Within DFT (PBEsol), θ-alumina (uniaxial strain ∥ [010]: -1.5%, transverse dimensions constant) (remark: without LO-TO splitting) is found to have a highest phonon wavenumber at q = 0 (without LO–TO splitting) of 825 cm-1. Experimentally, unstrained Al2O3 (corundum, R-3c) has a highest zone-centre phonon of 751 cm⁻¹ (ceramic, Raman backscattering).
CdGaAlSSe3 (space group P1) (+2% biaxial strain in the (001) plane) was studied in DFT (PBEsol) (remark: without LO-TO splitting), where its highest phonon wavenumber at q = 0 (without LO–TO splitting) equals 406 cm-1.
S5SrZn4 (space group C2/m) was studied in DFT (r2SCAN) (remark: without LO-TO splitting), where its highest phonon wavenumber at q = 0 (without LO–TO splitting) equals 347 cm-1.
Al4HfV2 (space group I4/mmm) was studied in DFT (r2SCAN) (remark: without LO-TO splitting), where its highest phonon wavenumber at q = 0 (without LO–TO splitting) equals 422 cm-1.
GaIrMgTi (space group F-43m) was studied in DFT (r2SCAN) (remark: without LO-TO splitting), where its highest phonon wavenumber at q = 0 (without LO–TO splitting) equals 341 cm-1.
BaCdGaPd (space group R3m) (-2% uniaxial strain parallel to [0001]) was studied in DFT (r2SCAN) (remark: without LO-TO splitting), where its highest phonon wavenumber at q = 0 (without LO–TO splitting) equals 162 cm-1.
Within SevenNet-0 (machine-learned potential), Al2Fe5 (space group R-3m) (remark: without LO-TO splitting) is found to have a highest phonon wavenumber at q = 0 (without LO–TO splitting) of 372 cm-1.
Within vdW-DF-C09, Br2HY (space group P6_3/mmc) (remark: without LO-TO splitting) is found to have a highest phonon wavenumber at q = 0 (without LO–TO splitting) of 1174 cm-1.
Within rVV10, β-V2O5 (space group P21/m) (+2.4% biaxial strain in the (001) plane) (remark: without LO-TO splitting) is found to have a highest phonon wavenumber at q = 0 (without LO–TO splitting) of 1038 cm-1. Experiment gives unstrained V2O5 (P21/m) a highest zone-centre phonon of 1017 cm⁻¹ (powder, Raman spectroscopy).
Within MACE-MPA-0 (machine-learned potential), MoNb4Ta (space group P-3m1) (remark: without LO-TO splitting) is found to have a highest phonon wavenumber at q = 0 (without LO–TO splitting) of 225 cm-1.
BiBr6K2Li (space group R-3) (using the LiK2BiCl6 cell parameters) was studied in PET-MAD-S 1.6 (machine-learned potential) (remark: without LO-TO splitting), where its highest phonon wavenumber at q = 0 (without LO–TO splitting) equals 327 cm-1.
Within DFT (PBEsol), BaAgZnAl2 (space group Imm2) (remark: without LO-TO splitting) is found to have a highest phonon wavenumber at q = 0 (without LO–TO splitting) of 300 cm-1.
beta-cristobalite silica (space group I-42d) was studied in DFT (r2SCAN) (remark: without LO-TO splitting), where its highest phonon wavenumber at q = 0 (without LO–TO splitting) equals 1138 cm-1. In the lab, SiO2 (rutile (stishovite), P42/mnm) shows a highest zone-centre phonon of 967 cm⁻¹ (Raman scattering).
Al2Cd2Se5 (space group P-3m1) (using the Mg2Al2Se5 cell parameters) was studied in r²SCAN+D3(BJ) (remark: without LO-TO splitting), where its highest phonon wavenumber at q = 0 (without LO–TO splitting) equals 487 cm-1.
Within DFT (PBEsol), In4NAs2Bi (space group R3m) (on the lattice of In4NAs2Sb) (remark: without LO-TO splitting) is found to have a highest phonon wavenumber at q = 0 (without LO–TO splitting) of 511 cm-1.
Within PET-MAD-S 1.6 (machine-learned potential), MgN2Ti3 (space group P6_3/mmc) (remark: without LO-TO splitting) is found to have a highest phonon wavenumber at q = 0 (without LO–TO splitting) of 554 cm-1.